First-principles data

[PET-OMat-S (machine-learned potential)] trigonal Hg₆SSe₅ (P3m1): modulus of rigidity (Hill average) = 14.86 GPa, Young's modulus E in the Hill approximation = 39.82 GPa, elastic modulus C11 = 62.28 GPa, elastic modulus C12 = 34.24 GPa, elastic modulus C13 = 27.55 GPa, elastic modulus C33 = 70.33 GPa
[MACE-MPA-0 (machine-learned potential)] monoclinic Zn₂YNbO₆ (Cc): modulus of rigidity (Hill average) = 27.82 GPa, Young's modulus E in the Hill approximation = 77.09 GPa, Poisson's ratio (Hill) = 0.386, longitudinal wave speed c_L in a polycrystal = 5.460 km s⁻¹, speed of sound (shear waves, polycrystal) = 2.356 km s⁻¹, Debye temperature derived from elastic moduli = 332.5 K
[SevenNet-l3i5 (machine-learned potential)] hexagonal Au₂AgSn (P6̄m2): modulus of rigidity (Hill average) = 3.71 GPa, Young's modulus E in the Hill approximation = 10.98 GPa, elastic modulus C11 = 84.69 GPa, elastic modulus C12 = 84.05 GPa, elastic modulus C13 = 82.27 GPa, elastic modulus C33 = 117.3 GPa
[MACE-MPA-0 (machine-learned potential)] Ga7N3As3Sb (R3m): modulus of rigidity (Hill average) = 23.46 GPa, Young's modulus E in the Hill approximation = 63.09 GPa, elastic modulus C11 = 89.70 GPa, elastic modulus C12 = 44.96 GPa, elastic modulus C13 = 57.14 GPa, elastic modulus C33 = 125.4 GPa
[PET-MAD-S 1.6 (machine-learned potential)] rocksalt SnP: modulus of rigidity (Hill average) = 40.62 GPa, Young's modulus E in the Hill approximation = 102.7 GPa, relative energy E_rel (reference: P3̄m1 structure) = 11.13 meV per atom, Poisson's ratio (Hill) = 0.264, longitudinal wave speed c_L in a polycrystal = 4.667 km s⁻¹, speed of sound (shear waves, polycrystal) = 2.643 km s⁻¹
[PBEsol] trigonal Ce₂LaO₃ (P3̄m1): modulus of rigidity (Hill average) = 83.23 GPa, Young's modulus E in the Hill approximation = 211.8 GPa, elastic modulus C11 = 259.4 GPa, elastic modulus C12 = 92.33 GPa, elastic modulus C13 = 114.2 GPa, elastic modulus C33 = 236.3 GPa
[PET-MAD-S 1.6 (machine-learned potential)] cubic Sc₃CdC (Pm3̄m): modulus of rigidity (Hill average) = 76.21 GPa, Young's modulus E in the Hill approximation = 179.1 GPa, elastic modulus C11 = 201.9 GPa, elastic modulus C12 = 36.86 GPa, elastic modulus C44 = 72.25 GPa, Poisson's ratio (Hill) = 0.175
[PBEsol] tetragonal ordered Hf₀.₅Zr₀.₅S₂ (I4̄m2): modulus of rigidity (Hill average) = 34.07 GPa, Young's modulus E in the Hill approximation = 85.25 GPa, elastic modulus C11 = 223.6 GPa, elastic modulus C12 = 35.17 GPa, elastic modulus C13 = 22.89 GPa
[PET-OMat-S (machine-learned potential)] tetragonal Na₂Zn₂CSe (P4mm): modulus of rigidity (Hill average) = 13.16 GPa, Young's modulus E in the Hill approximation = 35.77 GPa, elastic modulus C11 = 90.64 GPa, elastic modulus C12 = 48.41 GPa, elastic modulus C13 = 11.57 GPa, elastic modulus C33 = 70.17 GPa
[PBEsol] NaLi2F3 (P2/m): modulus of rigidity (Hill average) = 39.42 GPa, Young's modulus E in the Hill approximation = 97.89 GPa
[GFN1-xTB (tight binding)] Zr2SSe3 (P3m1) (remark: doubtful: it relaxed to a cell whose proportions differ from the given one's by over 8%): modulus of rigidity (Hill average) = 16.12 GPa, Young's modulus E in the Hill approximation = 42.85 GPa, elastic modulus C11 = 90.57 GPa, elastic modulus C12 = 27.91 GPa, elastic modulus C13 = 23.73 GPa
[GFN1-xTB (tight binding)] trigonal ordered InP₀.₅As₀.₅ (P3m1): modulus of rigidity (Hill average) = 19.56 GPa, Young's modulus E in the Hill approximation = 52.98 GPa, elastic modulus C11 = 88.34 GPa, elastic modulus C12 = 48.96 GPa, elastic modulus C13 = 40.55 GPa, elastic modulus C33 = 109.4 GPa
[PET-OMat-S (machine-learned potential)] hexagonal ordered Ta₀.₅Nb₀.₅N (P6̄): modulus of rigidity (Hill average) = 169.4 GPa, Young's modulus E in the Hill approximation = 427.6 GPa, elastic modulus C11 = 496.6 GPa, elastic modulus C12 = 214.5 GPa, elastic modulus C13 = 165.0 GPa, elastic modulus C33 = 618.0 GPa
[SevenNet-0 (machine-learned potential)] cubic AgMo₇ (Im3̄m): modulus of rigidity (Hill average) = 31.79 GPa, Young's modulus E in the Hill approximation = 90.98 GPa, elastic modulus C11 = 263.7 GPa, elastic modulus C12 = 197.3 GPa, elastic modulus C44 = 30.89 GPa, Poisson's ratio (Hill) = 0.431
[GFN1-xTB (tight binding)] Ga3P2As (Imm2), on the lattice of In3P2As: modulus of rigidity (Hill average) = 25.96 GPa, Young's modulus E in the Hill approximation = 59.48 GPa, Poisson's ratio (Hill) = 0.145, longitudinal wave speed c_L in a polycrystal = 4.201 km s⁻¹, speed of sound (shear waves, polycrystal) = 2.706 km s⁻¹, Debye temperature derived from elastic moduli = 294.8 K
[PET-MAD-S 1.6 (machine-learned potential)] trigonal Mg₂PCl (P3m1): modulus of rigidity (Hill average) = 21.25 GPa, Young's modulus E in the Hill approximation = 56.36 GPa, elastic modulus C11 = 98.01 GPa, elastic modulus C12 = 37.15 GPa, elastic modulus C13 = 26.49 GPa, elastic modulus C33 = 109.5 GPa
[MACE-MPA-0 (machine-learned potential)] monoclinic TiMoSi₂ (P2₁/m) (remark: doubtful: it relaxed to a cell whose proportions differ from the given one's by over 8%): modulus of rigidity (Hill average) = 77.56 GPa, Young's modulus E in the Hill approximation = 201.6 GPa
[PET-OMat-S (machine-learned potential)] orthorhombic CrNbO₄ (Cmmm): modulus of rigidity (Hill average) = 82.11 GPa, Young's modulus E in the Hill approximation = 216.1 GPa, Poisson's ratio (Hill) = 0.316, longitudinal wave speed c_L in a polycrystal = 7.756 km s⁻¹, speed of sound (shear waves, polycrystal) = 4.022 km s⁻¹, Debye temperature derived from elastic moduli = 595.7 K; vs measured: CrNbO4 (alloy, P42/mnm): shear modulus = 100 GPa, Young's modulus = 253 GPa
[MEAM (force field)] trigonal FePd (P3m1): modulus of rigidity (Hill average) = 46.84 GPa, Young's modulus E in the Hill approximation = 128.9 GPa, elastic modulus C11 = 276.7 GPa, elastic modulus C12 = 165.2 GPa, elastic modulus C13 = 117.8 GPa, elastic modulus C33 = 227.1 GPa
[SevenNet-l3i5 (machine-learned potential)] tetragonal MnCo₄Ni₃ (P4̄m2): modulus of rigidity (Hill average) = 89.09 GPa, Young's modulus E in the Hill approximation = 226.0 GPa, elastic modulus C11 = 223.2 GPa, elastic modulus C12 = 133.8 GPa, elastic modulus C13 = 126.0 GPa, elastic modulus C33 = 244.5 GPa
[PET-MAD-S 1.6+D3(BJ) (machine-learned potential)] Sc2YAl2N5 (C2/m): modulus of rigidity (Hill average) = 140.1 GPa, Young's modulus E in the Hill approximation = 340.4 GPa
[CHGNet 0.3.0 (machine-learned potential)] Cd3ZnS4 (P-43m), on the lattice of Cd3ZnSe4: modulus of rigidity (Hill average) = 13.54 GPa, Young's modulus E in the Hill approximation = 36.11 GPa, elastic modulus C11 = 49.58 GPa, elastic modulus C12 = 29.50 GPa, elastic modulus C44 = 16.53 GPa, Poisson's ratio (Hill) = 0.334
[PET-MAD-S 1.6+D3(BJ) (machine-learned potential)] cubic ordered CsTa₀.₅Nb₀.₅S₃ (Fm3̄m): modulus of rigidity (Hill average) = 52.80 GPa, Young's modulus E in the Hill approximation = 130.8 GPa, elastic modulus C11 = 170.5 GPa, elastic modulus C12 = 39.83 GPa, elastic modulus C44 = 45.77 GPa
[PET-OMat-S (machine-learned potential)] B20 NiSi: modulus of rigidity (Hill average) = 39.69 GPa, Young's modulus E in the Hill approximation = 110.9 GPa, elastic modulus C11 = 217.9 GPa, elastic modulus C12 = 160.3 GPa, elastic modulus C44 = 49.20 GPa; vs measured: NiSi (Pnma): Young's modulus = 132 GPa (average in polycrystalline thin film)
[MACE-MPA-0 (machine-learned potential)] davemaoite (CaSiO₃) (Pm3̄m): modulus of rigidity (Hill average) = 169.8 GPa, Young's modulus E in the Hill approximation = 406.9 GPa, elastic modulus C11 = 369.3 GPa, elastic modulus C12 = 152.3 GPa, elastic modulus C44 = 229.4 GPa, Poisson's ratio (Hill) = 0.198
[PBE] cubic Sr₂Si (Fm3̄m), lattice fixed to that of Ca₂Si: modulus of rigidity (Hill average) = 17.79 GPa, Young's modulus E in the Hill approximation = 48.34 GPa, elastic modulus C11 = 87.73 GPa, elastic modulus C12 = 41.36 GPa, elastic modulus C44 = 14.89 GPa, Poisson's ratio (Hill) = 0.358
[SevenNet-0 (machine-learned potential)] orthorhombic Na₂AgCuO₄ (Amm2): modulus of rigidity (Hill average) = 12.28 GPa, Young's modulus E in the Hill approximation = 33.41 GPa
[PBE+D3(BJ)] trigonal Te (P3121): modulus of rigidity (Hill average) = 24.03 GPa, Young's modulus E in the Hill approximation = 59.18 GPa, elastic modulus C11 = 55.28 GPa, elastic modulus C12 = 12.28 GPa, elastic modulus C13 = 33.68 GPa, elastic modulus C33 = 87.48 GPa; vs measured: shear modulus = 16 GPa (trigonal), Young's modulus = 39 GPa, C11 = 32.7 GPa (trigonal, single crystal), C12 = 9 GPa (single crystal, 293 K, ultrasonic), C13 = 25 GPa (single crystal, 295 K, sound velocity), C33 = 71 GPa (single crystal)
[PW91] Cd3SSeTe (P3m1): modulus of rigidity (Hill average) = 13.13 GPa, Young's modulus E in the Hill approximation = 35.98 GPa, elastic modulus C11 = 66.28 GPa, elastic modulus C12 = 38.52 GPa, elastic modulus C13 = 33.49 GPa, elastic modulus C33 = 74.07 GPa
[PET-MAD-S 1.6 (machine-learned potential)] monoclinic Cs₅RbCl₆ (P2/m): modulus of rigidity (Hill average) = 12.60 GPa, Young's modulus E in the Hill approximation = 30.71 GPa
[PW91] tetragonal ordered Sc₀.₅Ga₀.₅N (P4/mmm): modulus of rigidity (Hill average) = 137.1 GPa, Young's modulus E in the Hill approximation = 334.1 GPa, elastic modulus C11 = 412.6 GPa, elastic modulus C12 = 63.90 GPa, elastic modulus C13 = 126.0 GPa, elastic modulus C33 = 323.7 GPa
[PET-OMAD-S (machine-learned potential)] 2H-Si₀.₅Ge₀.₅: modulus of rigidity (Hill average) = 47.14 GPa, Young's modulus E in the Hill approximation = 117.5 GPa, relative energy E_rel (reference: Cm structure) = 5.33 meV per atom